Calculated properties

## Hf2SSe2Te [Cm, no. 8], free-standing 2D crystal, N = 2 layers
DFT-LDA results
remark: doubtful: differences from other cells or methods may come from unequal k-meshes, smearings or other settings
N(E) within ~0.2 eV of EF: 0.100 states/eV per atom

## Pd2GeSi (100) surface [Pmn2_1, no. 31], film thickness 5.2 Å
DFT (PBEsol) results
N(E) within ~0.2 eV of EF: 0.365 states/eV per atom

## fcc aluminum (110) surface, film thickness 11.4 Å
EAM (force field) results
γ_surf: 1.04 J m-2
expt.: Al (Fm-3m): mean surface energy 1.14 J/m² (at 23-32% of melting temperature, possibly oxidized surface, void annealing)

## LaNiSi2 (001) surface [Cmcm, no. 63], film thickness 4.1 Å
DFT-LDA results
work function φ: 3.83 eV

## Hf3S4Se2, Br atom occupying a S lattice site (BrS) (site 3 of 4) in a sheet, substitution level 1/12
DFT (PBE) results
unit-cell edge length a: 3.685 Å
b-axis lattice constant: 19.15 Å
vertical height h between the lowest and highest atoms: 3.301 Å
average distance from the impurity site to the 3 nearest atoms: 2.843 Å
areal strain based on area per atom: -0.140 %

## FeMo2 (11-20) surface [P-3m1, no. 164], film thickness 4.3 Å
PW91 results
remark: doubtful: it includes the strain energy of another functional's geometry
γ_surf: 2.65 J m-2

## AuInTe2 [P3m1, no. 156], Cd atom occupying an In lattice site (CdIn), substitution level 1/9
DFT (PBEsol) results
unit-cell edge length a: 4.520 Å
lattice constant c: 7.384 Å
average distance from the impurity site to the 4 nearest atoms: 2.857 Å
change in average atomic volume: -0.548 %

## CaMgCo4S8 [F-43m, no. 216]
PET-OMat-S (machine-learned potential) results
speed of sound (shear waves, polycrystal): 2.849 km/s
elastic Debye temperature θD: 366.1 K

## hcp Y [P63/mmc]
DFT (PBEsol) results
unit-cell edge length a: 3.594 Å
lattice constant c: 5.589 Å
mass per unit volume: 4.724 g/cm³
average nearest-neighbour interatomic distance: 3.480 Å
smallest interatomic separation: 3.480 Å
expt.: a = 3.65 Å (hexagonal), density 4.457 g/cm³

## YMn6Sn4Ge2 [P6/mmm]
DFT (r2SCAN) results
magnetic moment: 1.30 Bohr magnetons per atom
expt.: saturation moment per atom 0.9846 μB (hexagonal, Ge on 2c, single crystal, 1.8 K, DC magnetization)

## LiBiBr4 [C2/m], sheet, 2 layers
PBEsol+D3(BJ) results
electron affinity χ: 4.56 eV

## PdTa2S6, free-standing 2D crystal
DFT-LDA results
work function φ: 5.66 eV

## hawleyite (cadmium sulfide), (110)-oriented surface, film thickness 10.3 Å
PBE+D3 results
ionization energy: 5.84 eV
expt.: CdS (phase not stated): ionisation energy 6.7 eV (single crystal, (110) face, 1x1 surface)

## zinc aluminum selenide [Ama2, no. 40], As atom occupying a Se lattice site (AsSe) (next to 3 Al), 12.5% As doping
DFT (PBE) results
unit-cell edge length a: 8.052 Å
b-axis lattice constant: 7.856 Å
lattice constant c: 11.16 Å
average distance from the impurity site to the 3 nearest atoms: 2.482 Å
change in average atomic volume: 1.242 %

## Ta4MnS8 [P6_3/mmc, no. 194]
optB86b-vdW results
remark: doubtful
N(E) within ~0.4 eV of EF: 0.363 states/eV per atom
spin polarization P close to the Fermi level: 26.01 %

## W2MoSi6 [Fmmm, no. 69], neutral C at an interstitial site (C(i)), 27-atom simulation cell
DFT (PBEsol) results
N(E) within ~0.4 eV of EF: 0.178 states/eV per atom